Calculated properties

As measured, SnTe (Fm-3m) has a bulk modulus of 37.8 GPa (isotropic average of measured elastic constants). At the r2SCAN+rVV10 level, SnTe (Pnma) shows a bulk modulus K of 25 GPa.
At the r2SCAN level, In4SnSe4 (Pa-3) shows a bulk modulus K of 27 GPa.
At the r2SCAN level, Mg2OSe (Pmmn) shows a bulk modulus K of 90 GPa.
At the r2SCAN level, MoTi (Cmmm) shows a bulk modulus K of 184 GPa.
According to r2SCAN, In5Sr (P6/mmm) has a bulk modulus K of 37 GPa.
According to r2SCAN, Cr3RbS5 (C2/m) has a bulk modulus K of 59 GPa.
At the r2SCAN+rVV10 level, ordered Mg0.5Cd0.5Se0.5S0.5 (P3m1) shows a bulk modulus K of 56 GPa.
At the r2SCAN level, Al9Ni4Sc11 (Cmmm) shows a bulk modulus K of 92 GPa.
At the r2SCAN+rVV10 level, Ge2Se3 (Pnma) shows a bulk modulus K of 28 GPa.
According to r2SCAN, Bi14Cd8Ba11 (C2/m) has a bulk modulus K of 32 GPa.
At the r2SCAN level, MgZrPt4 (F-43m) shows a bulk modulus K of 202 GPa.
According to LDA, Co3Si (P63/mmc) has a bulk modulus K of 294 GPa.
At the r2SCAN level, CuLaSbO (P4/nmm) shows a bulk modulus K of 70 GPa.
According to r2SCAN+rVV10, BiSeCl (Pnma) has a bulk modulus K of 27 GPa.
At the r2SCAN+rVV10 level, enargite-type Cu3PS4 shows a bulk modulus K of 92 GPa.
According to r2SCAN, Pt3Ba4O9 (P1) has a bulk modulus K of 101 GPa.
At the r2SCAN+U level, CrAuO4 (P-1) shows a bulk modulus K of 118 GPa.
According to r2SCAN+rVV10, Ga4Ba3 (Immm) has a bulk modulus K of 30 GPa.
At the r2SCAN level, NiSrSi3 (I4mm) shows a bulk modulus K of 97 GPa.
According to r2SCAN+rVV10, ZnMg2P2 (P3m1) has a bulk modulus K of 73 GPa.
At the r2SCAN level, Sr3P4 (Fdd2) shows a bulk modulus K of 45 GPa.
At the r2SCAN level, fergusonite YNbO4 (C2/c) shows a bulk modulus K of 150 GPa.
According to r2SCAN, ordered Hf2In2.5Al0.5 (P4/m) has a bulk modulus K of 102 GPa.
According to r2SCAN+rVV10, Sn3Bi2Te6 (R-3m) has a bulk modulus K of 36 GPa.